AlIn6Sb7 [Cm] | PET-OMat-S (machine-learned potential) | formation energy -0.11 eV atom⁻¹
CaHfRb2Se4 [C2/m] | DFT-PBEsol | unit cell dimension a 15.78 Å | unit-cell edge length b 4.042 Å | length of lattice vector c 7.214 Å | crystal density 5.169 g/cm^3 | average nearest-neighbor distance 2.873 Å | cell angle beta (conventional cell) 99.93 degrees
ordered W0.5Mo0.5O3 [P21/m], +3% (001) biaxial strain | DFT (LDA) | calculated energy gap 0.00 eV
Al4Se3S [P3m1], +1.6% biaxial strain in the (0001) plane | PBE+D3(BJ) | hole conductivity effective mass (directional harmonic mean) 0.440 m_0 | E_strained − E_unstrained 3.950 meV/atom | average of the two in-plane principal stresses (tension taken as positive) 1.769 GPa
Bi2Sb2SeTe5, two-dimensional crystal | HSE06+D3(BJ) | VBM depth below vacuum 5.37 eV
AlBe2ClN2 [P-6m2] | DFT-PBE | static k value 21.0
InGaN2 [P3m1], -4.5% uniaxial strain along [1-100] | DFT (LDA) | calculated energy gap 0.34 eV; vs experimental value: In0.5Ga0.5N (alloy, wurtzite, P63mc): band gap = 1.75 eV (film, 295 K, optical absorption)
ordered PbS0.2Te0.8 [I4/mmm] | DFT-PBE | hole conductivity effective mass (directional harmonic mean) 0.141 m_0
CsFeS2 [Immm], +1.5% [010] uniaxial strain, lateral dimensions fixed | DFT-PBE (remark: doubtful: it relaxed to a cell whose proportions differ from the given one's by over 8%) | magnetization M 0.00 Bohr magnetons per atom
GaI3 (gallium triiodide), two-dimensional crystal | DFT (LDA) | electron affinity (EA) 4.85 eV
GeNiPt6 [P4/mmm] | DFT-PBEsol | mean density of states in a window of roughly ±0.4 eV centred on E_F 1.177 states/eV per atom
ordered Hf0.5Ti0.5O2 [P21212] | DFT-HSE06 | calculated energy gap 4.24 eV; vs experimental value: Hf0.5Ti0.5O2 (orthorhombic, Pbcn): optical gap = 3.42 eV (film, annealed, indirect allowed transition, XPS Hf:Ti 0.38:0.62, optical absorption)
GeHfN8Si4 [Pm], (001) biaxial strain, ε_∥ = +2.4%, ε_⊥ = 0 | GFN1-xTB (tight binding) (remark: doubtful) | hole conductivity effective mass (directional harmonic mean) 2.486 m_0
ordered RuGe0.5Si0.5 [P21] | HSE06@PBE (remark: doubtful: the k-points may have missed a band edge, or a crossing of bands) | calculated minimum direct band gap 0.419 eV; vs experimental value: RuGe0.5Si0.5 (alloy, P213): band gap = 0.2 eV (electrical transport)
Cu2ScGaO4 [P-3m1] | DFT-PBE | incompressibility 140 GPa
HfWCN [R3m], at 15 GPa | LDA (VWN) | mean density of states in a window of roughly ±0.2 eV centred on E_F 0.301 states/eV per atom | average v_F 6.644 10⁵ m/s
BaSrIn4As4 [P-3m1] | PET-OMat-S (machine-learned potential) | C44 28.65 GPa
TaNbC [P3m1] | DFT-r2SCAN | V/N 14.0 Å³/atom
GePbSSe [Pmn21], using the SnGeSSe cell parameters | rev-vdW-DF2 | average nearest-neighbor distance 2.659 Å | mean Pb-site bond distance (CN = 3) 2.796 Å
rocksalt cadmium sulfide | PBE+D3 | formation energy -0.64 eV atom⁻¹; vs experimental value: CdS (P63mc): formation enthalpy = -144 kJ/mol (298 K)
HfGeO4 (hafnium germanate) [I41md] | DFT-r2SCAN | C13 157.8 GPa | C33 503.4 GPa | C44 118.4 GPa | Poisson's ratio (Voigt–Reuss–Hill average) 0.293 | longitudinal acoustic velocity (polycrystalline average) 6.817 km/s | shear sound speed (polycrystalline) 3.690 km/s
TiSiO4 (titanium orthosilicate) [Cc] | DFT-PBEsol | V/N 20.6 Å³/atom
NiTa6Zn [Pm-3] | DFT (LDA) | calculated energy gap 0.00 eV
GeMg2O6Ti [R3] | DFT-PBEsol | hole conductivity effective mass (directional harmonic mean) 1.541 m_0 | modulus of rigidity (Hill average) 90.08 GPa | E_VRH 230.8 GPa | C11 333.7 GPa | C12 144.1 GPa